{"formula": "rhombohedral Cd4HgSSe4", "sg": "R3m, rhombohedral", "case": "at p = 2 GPa", "xc": "DFT-PBEsol", "remark": "doubtful: the gap is so narrow that the bands may be crossed or inverted", "calculated smallest direct gap [eV]": 0.043}
{"formula": "tetragonal Mn-Fe-Ni compound MnFe2Ni3", "sg": "P4/mmm, tetragonal", "case": "(001) in-plane biaxial strain of -1.6%", "xc": "DFT (LDA)", "lattice strain perpendicular to the (001) planes [%]": 1.557}
{"formula": "hexagonal sodium selenide (Na2Se)", "sg": "P6_3/mmc, hexagonal", "experiment": "Na2Se (Fm-3m): volume 26.31 Å³/atom (diffraction)", "xc": "DFT-PBE", "mean atomic volume [Å³/atom]": 24}
{"formula": "AgInSe2", "sg": "I41/amd", "xc": "r2SCAN+D3(BJ)", "remark": "doubtful: it includes the strain energy of another functional's geometry", "E − E(I-42d) [meV per atom]": 53.86}
{"formula": "LaF3", "sg": "Pnma", "experiment": "LaF3 (P-3c1): band gap 9.7 eV", "xc": "WC", "calculated E_gap [eV]": 6.3}
{"formula": "rhombohedral chromium manganese silicide (Cr3MnSi4)", "sg": "R3, rhombohedral", "case": "(0001) in-plane biaxial strain of +0.8%", "xc": "LAK", "remark": "doubtful", "maximum local spin moment [μB]": 2.098}
{"formula": "CuCo", "sg": "P3m1", "xc": "PET-OMat-S (machine-learned potential)", "mean atomic volume [Å³/atom]": 11}
{"formula": "hexagonal Cr2CN", "sg": "P-6m2, hexagonal", "xc": "SCAN", "DOS within ~0.2 eV of E_F [states/eV per atom]": 0.461}
{"formula": "tetragonal TlSbO2", "sg": "P4mm, tetragonal", "case": "(001) in-plane biaxial strain of -1.5%", "xc": "PBE+D3(BJ)", "mean atomic volume [Å³/atom]": 18}
{"formula": "monoclinic scandium aluminum nitride (ScAl2N3)", "sg": "Cm, monoclinic", "xc": "DFT-PBE", "unit cell dimension a [Å]": 11.76, "length of lattice vector b [Å]": 3.260, "lattice parameter c [Å]": 7.654, "D_calc [g/cc]": 3.279, "mean nearest-neighbour distance [Å]": 1.930, "β angle of the conventional unit cell [degrees]": 103.3}
{"formula": "cryolite-type Na3InF6", "xc": "DFT-r2SCAN", "D_calc [g/cc]": 3.747, "mean nearest-neighbour distance [Å]": 2.130, "unit cell dimension a [Å]": 5.589, "length of lattice vector b [Å]": 5.830, "lattice parameter c [Å]": 9.711, "β angle of the conventional unit cell [degrees]": 123.5}
{"formula": "marcasite-type OsSb2", "experiment": "volume 21.26 Å³/atom (diffraction)", "xc": "PET-MAD-S 1.6 (machine-learned potential)", "mean atomic volume [Å³/atom]": 22}
{"formula": "monoclinic nickel zinc sulfide (NiZnS2)", "sg": "C2/m, monoclinic", "xc": "PW91", "remark": "doubtful", "DOS within ~0.2 eV of E_F [states/eV per atom]": 0.306}
{"formula": "InAlO3", "sg": "R3", "case": "+0.75% biaxial strain in the (0001) plane", "xc": "HSE06@PBE", "calculated E_gap [eV]": 3.9}
{"formula": "trigonal Re2Mo2SSe7", "sg": "P3m1, trigonal", "xc": "PBE+D3(BJ)", "D_calc [g/cc]": 8.356, "mean nearest-neighbour distance [Å]": 2.507, "unit cell dimension a [Å]": 3.232, "lattice parameter c [Å]": 25.24, "mean distance between the rhenium site and the 6 closest atoms [Å]": 2.530}
{"formula": "tetragonal ordered In0.5Al0.5Sb", "sg": "P-4m2, tetragonal", "case": "-2.25% biaxial strain in (001), no Poisson relaxation", "xc": "DFT-PBEsol", "calculated E_gap [eV]": 0.7}
{"formula": "cubic ordered Si0.5Sn0.5", "sg": "Fm-3m, cubic", "xc": "DFT-PBE", "remark": "doubtful: it includes the strain energy of another functional's geometry", "E − E(P3m1) [meV per atom]": 204.7}
{"formula": "SnSi2Ge3", "sg": "P3m1", "case": "-0.5% uniaxial strain along [0001]", "xc": "SevenNet-l3i5 (machine-learned potential)", "mean atomic volume [Å³/atom]": 24}
{"formula": "rhombohedral Li-Ag-Zn-Pb compound Li2Ag4ZnPb", "sg": "R-3m, rhombohedral", "case": "-3.6% biaxial strain in (0001), no Poisson relaxation", "xc": "DFT-PBE", "mean nearest-neighbour distance [Å]": 2.678, "shortest center-to-vertex distance in the Zn coordination polyhedron [Å]": 2.611, "first-shell Zn bond distance (max.) [Å]": 2.702}
{"formula": "In3GaSe6", "sg": "R3", "xc": "vdW-DF-cx", "mean atomic volume [Å³/atom]": 25}
{"formula": "HfZrW2P4", "sg": "Pmm2", "case": "-0.75% biaxial strain in the (010) plane", "xc": "DFT-PBE", "remark": "doubtful", "DOS within ~0.2 eV of E_F [states/eV per atom]": 0.143}
{"formula": "zinc-blende ZnS", "sg": "F-43m, cubic", "case": "(001) in-plane biaxial strain of -1.2%", "experiment": "unstrained ZnS (F-43m): volume 19.84 Å³/atom (diffraction)", "xc": "DFT-PBE", "mean atomic volume [Å³/atom]": 20}
{"formula": "Co3PdSi4", "sg": "R3", "xc": "DFT-PBE", "remark": "doubtful: it includes the strain energy of another functional's geometry", "formation enthalpy [eV/atom]": -0.5}
{"formula": "monoclinic yttrium lutetium tantalum oxide (YLuTa2O8)", "sg": "P2, monoclinic", "xc": "SCAN", "formation enthalpy [eV/atom]": -3.6}
{"formula": "orthorhombic lithium molybdenum iron phosphide (Li4MoFe3P4)", "sg": "Amm2, orthorhombic", "xc": "MACE-MPA-0 (machine-learned potential)", "formation enthalpy [eV/atom]": -0.6}
{"formula": "rhombohedral Al4C3", "case": "(0001) in-plane biaxial strain of -3%", "xc": "CHGNet 0.3.0 (machine-learned potential)", "softest optical mode frequency at q = 0 (negative if unstable) [cm⁻¹]": 150.4}
{"formula": "triclinic K2Li8TaNbO10", "sg": "P1, triclinic", "case": "(010) in-plane biaxial strain of -0.8%", "xc": "optB88-vdW", "calculated smallest direct gap [eV]": 4.225}
{"formula": "indium iodide (InI3)", "case": "2D form", "xc": "DFT-PBE", "ionisation energy [eV]": 6.4}
{"formula": "Hf2ZrMoO8", "sg": "P2", "xc": "DFT-PBE", "D_calc [g/cc]": 6.644, "mean nearest-neighbour distance [Å]": 2.052, "unit cell dimension a [Å]": 5.678, "length of lattice vector b [Å]": 5.680, "lattice parameter c [Å]": 5.930, "β angle of the conventional unit cell [degrees]": 118.5}
{"formula": "trigonal SnMoS2Te2", "sg": "P3m1, trigonal", "xc": "DFT (LDA)", "DOS within ~0.2 eV of E_F [states/eV per atom]": 0.575}
{"formula": "CaGa5", "sg": "F-43m", "case": "at 0.5 GPa", "xc": "DFT (LDA)", "density of states at the Fermi level [states/eV per atom]": 0.594}
{"formula": "monoclinic Sn2Ge2Se3Te", "sg": "Pm, monoclinic", "xc": "GLLB-SC", "electron effective mass [m_e]": 0.36}